Computed values

According to PET-OMat-S (machine-learned potential), a neutral Nb vacancy (site 3 of 5) in Nb11W in Immm (36-atom cell, Nb-rich) has a formation energy of 3.19 eV.
According to HSE06, a (100)-oriented Be2 P2 Ra1 surface in #139 (thickness t = 7.5 Å) has an electron affinity of 3.55 eV.
According to r²SCAN, v_Ag^0 (14-fold site) in Ag4 Ca1 La1 Mg2 in #166 (supercell size: 32 atoms, reference: pure elements) has a formation energy of 0.56 eV.
At the HSE06 level, Sb_P^0 in N2 P1 Sb1 Ti4 in #187 (32-atom host supercell) shows a density of states within about 0.4 eV of the Fermi level of 0.363 states/eV per atom.
At the HSE06 level, a neutral Ge vacancy (site 2 of 4) in SnGe4S2Se3 in R3m (40-atom cell) shows a computed widest gap near the Fermi level of 0.254 eV and a computed gap between filled and empty levels of 0.000 eV.
According to WC, a (100)-oriented Ca1 La2 Pd2 surface in #127 (thickness t = 11.9 Å) (remark: doubtful: it includes the strain energy of another functional's geometry) has a surface energy of 1.14 J/m².
At the HSE06 level, Mn_Co in Au1 Co2 Te4 in #141 (1 in every 8 substituted) shows a density of states within about 0.4 eV of the Fermi level of 0.238 states/eV per atom, a spin polarisation near the Fermi level of 7.38 %, a net spin moment of the cell of 2.882 μB and a largest spin moment on one atom of 4.055 μB.
At the r²SCAN level, a (100)-oriented In3 Ti1 Zr4 surface in #139 (thickness t = 10.8 Å) shows a surface energy of 1.47 J/m².
Experimentally, Ge1 Pd1 Ti1 (P-62m) has a = 6.603, c = 3.7 Å (X-ray diffraction). According to r²SCAN, Ge1 Pd1 Ti1 in #189 has a lattice constant a of 6.593 Å and a lattice constant c of 3.717 Å.
According to r²SCAN, a (010)-oriented Ca3 Cu1 Pd1 surface in #11 (thickness t = 4.2 Å) has a mean distance to the nearest neighbour of 2.782 Å, a distance between the film's outermost nuclei of 3.018 Å and a shortest distance between two atoms of 2.311 Å.
According to r²SCAN, a (311)-oriented L12 NbRh3 surface (thickness t = 7.0 Å) has a work function of 4.27 eV.
At the LDA level, I_Te in Co2 La5 Te1 in #69 (1 in every 4 substituted) (remark: doubtful: it includes the strain energy of another functional's geometry) shows a substitution energy of 0.57 eV.